DFT results

zincblende BP, +3% uniaxial strain along [111]
functional: GW (G₀W₀@PBE)
calculated band gap: 1.87 eV
measured: unstrained BP (F-43m): band gap = 2.1 eV (indirect)

zirconium tin sulfide ZrSnS₄ [P2/m, monoclinic], -1% uniaxial strain along [001]
functional: DFT-HSE06
calculated band gap: 0.58 eV

ordered Mg₀.₂₅Zn₀.₇₅S [P-43m, cubic], -0.5% biaxial strain in the (111) plane
functional: HSE06@PBE
calculated band gap: 3.38 eV
measured: Mg0.25Zn0.75S (alloy, P63mc): band gap = 3.95 eV (film, 300 K, optical transmission)

barium lanthanum tantalum oxide Ba₂LaTaO₆ [C2/m, monoclinic], -1% biaxial strain in the (001) plane
functional: PW91
calculated band gap: 3.52 eV

quartz (SiO₂) [P3₂21, trigonal], +1.2% biaxial strain in the (10-10) plane
functional: HSE06@PBE
calculated band gap: 7.37 eV
measured: unstrained SiO2 (quartz, P3121): band gap = 9.0 eV (approximate)

CoRhNiAl3 [P4mm], on the lattice of IrRhNiAl3
functional: DFT-PBE
calculated band gap: 0.00 eV

ordered In₀.₅Ga₀.₅Se [P-6m2, hexagonal]
functional: HSE06@PBE
calculated band gap: 1.26 eV

titanium tin selenide TiSnSe₄ [P-3m1, trigonal], +1.5% biaxial strain in the (0001) plane, other dimensions held
functional: DFT (LDA)
calculated band gap: 0.00 eV

lead cadmium telluride PbCdTe₂ [C2/m, monoclinic]
functional: DFT-PBEsol
calculated band gap: 0.00 eV

Sb₄Ga₂Se₆Te₃, two-dimensional (2D) nanosheet, +2% biaxial strain in its plane
functional: PBE+D3
calculated band gap: 0.32 eV

ordered AlP₀.₅As₀.₅ [R3m, rhombohedral]
functional: DFT-PBE
calculated band gap: 1.38 eV

tantalum tungsten selenide TaW₃Se₈ [Pmm2, orthorhombic], +1.5% biaxial strain in the (010) plane
functional: PBE+D3(BJ)
calculated band gap: 0.00 eV

ordered Sn₀.₅Si₀.₅O₂ [Cmmm, orthorhombic], -3% biaxial strain in the (001) plane
functional: HSE06@PBE
calculated band gap: 4.59 eV

sodium lithium niobium oxide NaLiNb₂O₆ [R3, rhombohedral]
functional: DFT (LDA)
calculated band gap: 3.10 eV

barium cadmium antimonide BaCd₂Sb₂ [P-3m1, trigonal]
functional: SCAN
calculated band gap: 0.00 eV

Sr3HfNb2O9 [P4/mmm]
functional: LAK
calculated band gap: 0.00 eV

intermetallic Ru₃Pt [P-6m2, hexagonal], -1.5% biaxial strain in the (0001) plane
functional: DFT-PBE
calculated band gap: 0.00 eV

hexagonal Na3Sb [P63/mmc], +3% uniaxial strain along [1-100]
functional: DFT (LDA)
calculated band gap: 0.28 eV
measured: Na3Sb (hexagonal, P63/mmc): band gap = 1.1 eV (n-type photocathode)

Mg3CdZn4O8 [Pm], +3% shear strain between [001] and [010]
functional: DFT-PBEsol
calculated band gap: 1.21 eV

strontium cadmium arsenide SrCd₂As₂ [P-3m1, trigonal]
functional: DFT (LDA)
calculated band gap: 0.00 eV

intermetallic Zr₃Cu [Pm-3m, cubic], -1.5% uniaxial strain along [111]
functional: revPBE
calculated band gap: 0.00 eV

scandium tantalum zinc arsenide ScTaZnAs [Pmmn, orthorhombic]
functional: DFT-r2SCAN
calculated band gap: 0.00 eV

spinel ZnCr2S4 [Fd-3m], -1% uniaxial strain along [001]
functional: WC
remark: doubtful: the gap is so narrow that the bands may be crossed or inverted
calculated band gap: 0.12 eV

Cs₂Ge₂Cl₃Br₃ [P4mm, tetragonal], on the lattice of Cs2Sn2Cl3Br3
functional: HSE06@PBE
calculated band gap: 1.73 eV